Within PBE+D3, alane (No. 227) is found to have a volume of 11.4 Å³/atom. In experiments on AlH3 (Pnnm), the volume is 9.52 Å³/atom (293 K, diffraction).
the magnesium oxide(110) surface (9.0 Å thin film) was studied in DFT (LDA), where its electron affinity equals 2.50 eV. In experiments on MgO (Fm-3m), the electron affinity is 1 eV.
A neutral S vacancy (V_S) in MgCdSSe (No. 160) (supercell size: 28 atoms, reference: pure elements) was studied in DFT-PBE, where its defect formation energy equals 3.00 eV.
the Na3Cl2Br(110) surface (No. 139) (11.4 Å thin film) was studied in DFT-PBEsol, where its ionization energy equals 6.53 eV.
yttrium niobate (No. 13) was studied in MACE-MPA-0 (machine-learned potential) (remark: without LO-TO splitting), where its top optical phonon equals 756 cm-1. Experimentally, YNbO4 (M fergusonite (monoclinic), C2/c) has a highest zone-centre phonon of 832 cm⁻¹ (Raman-active modes only, Raman spectroscopy).
molybdenum ditelluride (No. 11) was studied in PBE+D3(BJ), where its mean spacing of the layers equals 6.609 Å.
Within HSE06+D3(BJ), a free-standing 2D crystal of delta-gallium selenide (2-layer) is found to have a calculated smallest direct gap of 2.389 eV. When GaSe (P63mc) is measured, the band gap is 3.5 eV (film, 1 layer, 77 K, scanning tunnelling spectroscopy).
Within DFT (LDA), the Zr2Si3Ge(100) surface (No. 5) (9.0 Å thin film) is found to have a calculated band gap of 0.00 eV.
A sheet of Mg2ZnCl6 (C2/m) (1 layer) was studied in HSE06@PBE, where its calculated smallest direct gap equals 6.384 eV.
The (11-20) surface of CdZnSe2 (P3m1) (4.2 Å film) was studied in PET-OMAD-S (machine-learned potential), where its surface energy equals 0.27 J/m2.
Within DFT-PBEsol, a neutral Mg vacancy (V_Mg) (site 1 of 2) in Ta2Mg4Se9 (No. 165) (supercell size: 30 atoms, reference: pure elements) (remark: doubtful) is found to have a defect formation energy of 3.57 eV.
A sheet of ZrSeTe (P3m1) (2 layers) was studied in DFT (LDA), where its density of states within about 0.2 eV of the Fermi level equals 0.263 states/eV per atom.
Within DFT-PBEsol, Zn2HgCdS4 (No. 156) is found to have an elastic constant C13 of 47.13 GPa, an elastic constant C33 of 127.8 GPa, an elastic constant C44 of 19.90 GPa, a Poisson's ratio (Hill average) of 0.346, a longitudinal speed of sound in a polycrystal of 4.245 km/s and a transverse speed of sound in a polycrystal of 2.059 km/s.
Within DFT (r2SCAN), In at the Sn position (In_Sn) (site 1 of 3) in Sn3Si5 (No. 160) (sublattice concentration 1/12) is found to have a substitution energy of 0.44 eV.
Within DFT-PBE, niobium oxide arsenate (No. 129) is found to have an energy of formation of -1.89 eV/atom.
The (100) surface of Al2Cu (C2/m) (13.4 Å film) was studied in LDA (VWN) (remark: doubtful: it includes the strain energy of another functional's geometry), where its surface energy equals 1.12 J/m2.